First-principles data

compound; symmetry; theory; cell volume per atom [Å³/atom]; measured
SrNiSi3; I4mm; r²SCAN; 17.0; -
Ti5Si2C3 MAX phase; -; r²SCAN; 12.3; -
Tb4Zn3Al; Pmmm; r²SCAN; 22.9; -
LuNi2O4; Fd-3m; r²SCAN; 11.2; -
Ca4Bi2O9; P-3c1; HSE06; 14.4; -
Li2LaAu; Pmmn; r²SCAN; 22.8; -
YInSe3; R3m; r²SCAN+rVV10; 28.7; -
ZnTe; F-43m; r²SCAN; 28.6; volume = 28.22 Å³/atom (diffraction)
HfCu; P4/nmm; rev-vdW-DF2; 16.7; -
Y2N; R-3m; vdW-DF-cx; 20.4; -
La4ZrN4; R-3m; optB86b-vdW; 18.6; -
NaNbS2; P63/mmc; r²SCAN; 17.8; volume = 17.81 Å³/atom (diffraction)
Dy2ZrS5; Pnma; r²SCAN; 20.3; -
ordered In0.75Al1.25O3; Ia-3d; HSE06+D3; 10.1; -
BiCuTe2; P3m1; r²SCAN+rVV10; 29.1; -
YRh2Si; Fm-3m; r²SCAN; 16.1; -
GdO(NO3); Aem2; HSE06; 14.5; -
ZrGeSb; P4/nmm; r²SCAN+rVV10; 21.0; -
dolomite CaMg(CO3)2; R-3; r²SCAN; 10.6; volume = 10.69 Å³/atom (diffraction)
BaIn2O4; P21/c; r²SCAN; 14.8; volume = 14.68 Å³/atom (diffraction)
Zn3PBr3; Pm; HSEsol; 25.8; -
perovskite SrIrO3; -; r²SCAN; 12.3; -
LiN2; P63/mmc; rev-vdW-DF2; 9.7; -
GdZnSn; P63/mmc; r²SCAN; 23.6; -
Li5F2; R-3m; r²SCAN+rVV10; 12.8; -
Sr3IrN3; P63/m; r²SCAN; 19.4; -
Rh3Sn; P63/mmc; r²SCAN; 15.1; -
Sr3Nb2O8; R-3m; r²SCAN+rVV10; 15.4; -
Fe3GaSi2; P-3m1; r²SCAN; 10.6; -
Mg14ZnBi; P-6m2; r²SCAN; 22.3; -
B1 PbTe; -; r²SCAN+rVV10; 34.2; volume = 33.61 Å³/atom (298 K, diffraction)
LiSc4Se5S; C2/m; r²SCAN; 21.5; -